RbPbAsO4 in P21/m was studied in r2SCAN+rVV10, where its incompressibility equals 19 GPa. Within r2SCAN+U with independent particles and HSE06's gap, at long wavelengths, rhombohedral copper iron oxide CuFeO₃ in R3̄, rhombohedral (gap: HSE06, wavelength: 589, thickness: 200) is found to have an index of refraction n(λ → ∞) at the independent-particle level of 3.15 and a static birefringence Δn (IPA) of 0.095. Within DFT (r2SCAN), rhombohedral cerium protactinium oxide Ce₆PaO₁₂ in R3̄, rhombohedral is found to have a crystal density of 6.95 g/cm3, an E_compound − E_competing phases of -28 meV atom⁻¹, a cohesive energy Ec of 7.20 eV atom⁻¹ and a DOS(EF) of 0.94 per eV per atom. Within DFT (PBEsol), tetragonal scandium cobalt nickel silicide ScCoNiSi₃ in I4/mmm, tetragonal is found to have a room-temperature resistivity of 36.0 uOhm cm. The (10-12) surface of AlGe in P63/mmc was studied in DFT (r2SCAN), where its surface energy γ equals 0.14 J/m2. YHfPt6 in P4/mmm was studied in DFT (r2SCAN), where its net spin moment equals 0.00 μB/atom. C15 Ni₂Ca in Fd3̄m, cubic was studied in PBEsol, Reuss's bound at 300 K, where its Reuss lower bound on the bulk modulus at T = 300 K from GGA-PBEsol equals 99.4 GPa. the (101̄1) hexagonal titanium mercury nitride Ti₂HgN surface in P6₃/mmc, hexagonal was studied in DFT (r2SCAN), where its surface energy γ equals 1.80 J/m2. cubic aluminum titanium nitride AlTi₃N₄ in Pm3̄m, cubic was studied in DFT (r2SCAN), where its rms electron velocity at the Fermi level equals 6.52 10⁵ m/s, its plasma frequency ωp along a equals 6.63 eV, its plasma frequency along the b axis equals 6.63 eV and its c-axis plasma frequency equals 6.63 eV. Within a photodiode's simulation (drift-diffusion, with HSE06's gap and AMSET on r2SCAN's bands), ilmenite-type MgSnO3 in R-3 (remark: for evenly absorbed light, since the calculation absorbs none) is found to have a photodetector bandwidth of 13.57 GHz and a saturation photocurrent per unit area of 5900.3 A/cm². Within linear response in r2SCAN, orthorhombic BaPd₂Ga intermetallic in Pmmn, orthorhombic is found to have a λep (r2SCAN) of 0.25. cubic copper iron oxide Cu₅FeO₈ in F4̄3m, cubic was studied in r2SCAN+U, where its Λ50 (r2SCAN+U phonon BTE, 300 K) equals 114.9 nm and its 4-phonon to total scattering rate ratio τ_4ph⁻¹/τ_tot⁻¹ for heat-carrying modes (phonon BTE, r2SCAN+U, 300 K) equals 4.0 %. Within DFT (r2SCAN), tetragonal Fe₈Al intermetallic in I4/mmm, tetragonal is found to have a middle principal plasma frequency normalised by the highest of 0.88, a flat-surface solar absorptance of 38 %, a light transmittance τv of a layer of thickness 10 nm under daylight illumination of 24 %, a Q_LSP (−ε′/ε″) at 250 nm of 0.66, a spectral reflectance at 250 nm of 52 % and a reflectance difference between polarizations at 250 nm of 1 points. Within strained cells' stresses (r2SCAN), cubic bismuth iridium sulfide BiIrS in P2₁3, cubic is found to have a longitudinal modulus CL as entered in AMSET of 246 GPa. Within DFT (r2SCAN), the (0001) surface of CoTiO3 in R-3 is found to have a surface energy γ of 0.95 J/m2. Within strained cells' stresses (r2SCAN+rVV10), rhombohedral BiGeTe₃ in R3̄, rhombohedral (temperature: 600, bands: hse06, carriers: electrons, doping: 19) is found to have a longitudinal modulus CL as entered in AMSET of 43 GPa. Within AMSET (on r2SCAN's bands), tetragonal Bi₂OS₂ in P4/nmm, tetragonal is found to have a photodiode electron mobility μn of 123.8 cm2/V·s and a μp in the photodiode of 107.8 cm2/V·s. Within DFT (r2SCAN), Cd2Ta2O7 in Fd-3m is found to have a lattice contribution to the thermal conductivity at 300 K, maximized over direction (Boltzmann equation, r2SCAN functional) of 2.14 W/mK. Within DFT (r2SCAN), orthorhombic bismuthyl fluoride in Pbcm, orthorhombic is found to have a shear modulus of 31 GPa and an E of 78 GPa. Within Meep, on r2SCAN with the gap of HSE06, orthorhombic thallium copper hafnium sulfide TlCuHfS₃ in Cmcm, orthorhombic is found to have a WGP extinction ratio at 193 nm of 29.3 dB and a WGP transmission T (λ = 193 nm) of 27 %. Within r2SCAN+rVV10, monoclinic tetraarsenic pentasulfide in P2₁/m, monoclinic is found to have a ΔHf of -0.16 eV atom⁻¹. Within DFT (r2SCAN), orthorhombic hafnium cobalt germanide HfCoGe in Pnma, orthorhombic is found to have a middle principal plasma frequency normalised by the highest of 0.83, a flat-surface solar absorptance of 50 %, a light transmittance τv of a layer of thickness 10 nm under daylight illumination of 24.2 %, a Q_LSP (−ε′/ε″) at 555 nm of 0.00, a spectral reflectance at 555 nm of 49 % and a reflectance difference between polarizations at 555 nm of 4 points. Within DFT (r2SCAN), quadruple perovskite Mn₄Cu₃PrO₁₂ in Im3̄, cubic is found to have a ΔHf of -1.90 eV atom⁻¹. In the lab, ZnBa2TeO6 (12-layer polytype, R-3m) shows a bulk modulus of 108 GPa (powder, synchrotron X-ray diffraction in a diamond anvil cell with neon). cubic ZnBa₂TeO₆ in Fm3̄m, cubic was studied in a learned potential, Reuss's bound at 300 K, on a structure that the potential relaxed and DFT didn't, where its Reuss bulk modulus at 300 K from a machine-learning interatomic potential equals 133.7 GPa. Within DFT (r2SCAN), monoclinic Al₂Ge₂O₇ in C2/c, monoclinic is found to have a ΔHf of -2.48 eV atom⁻¹. Within Boltzmann equation in r2SCAN, AgCuZnGeTe4 in I-4 (remark: without scattering by electrons) is found to have a lattice thermal conductivity anisotropy ratio κ_max/κ_min at 300 K (BTE, r2SCAN) of 1.24, a smallest principal value of the lattice thermal conductivity tensor at 300 K from the Boltzmann transport equation with r²SCAN of 2.84 W/mK and a mean κ_lat at T = 300 K obtained by solving the phonon Boltzmann equation with r2SCAN force constants of 3.29 W/mK. tetragonal terbium cobalt silicide TbCo₉Si₂ in I4₁/amd, tetragonal was studied in DFT (r2SCAN), where its cell volume per atom equals 12.2 Å^3/atom. rhombohedral barium fluorotitanate in R3̄m, rhombohedral was studied in r2SCAN+U+rVV10, without spin-orbit coupling, averaged at 300 K, over all directions, where its direction-averaged hole mass equals 3.21 m_e. Within DFT (r2SCAN), tetragonal Sr₂CuGa₇ intermetallic in P4mm, tetragonal is found to have a net spin moment of 0.00 μB/atom. Within DFT (r2SCAN), MgSbO3 in R3 (no spin) is found to have a cell volume per atom of 11.7 Å^3/atom. Within r2SCAN+rVV10, the (130) monoclinic ZnAg₂Br₂Cl₂ surface in C2, monoclinic is found to have a surface energy γ of 0.33 J/m2. Within DFT (r2SCAN), orthorhombic yttrium molybdenum nitride YMoN₂ in Pnma, orthorhombic (remark: without scattering by electrons; metallic, and in good metals electrons carry most of the heat; the lattice part leaves out scattering by electrons, so may be too high) is found to have an a-axis lattice thermal conductivity at 300 K (r2SCAN, phonon BTE) of 21.25 W/mK, a lattice thermal conductivity along the b axis at 300 K (BTE, r2SCAN) of 32.94 W/mK, a c-axis phonon thermal conductivity κph at T = 300 K (Boltzmann transport equation, r²SCAN meta-GGA) of 18.65 W/mK, an average lattice thermal conductivity κL at 300 K without isotope scattering (Boltzmann transport equation, r2SCAN) of 25.70 W/mK and a lattice contribution to the thermal conductivity at 300 K, maximized over direction (Boltzmann equation, r2SCAN functional) of 32.94 W/mK.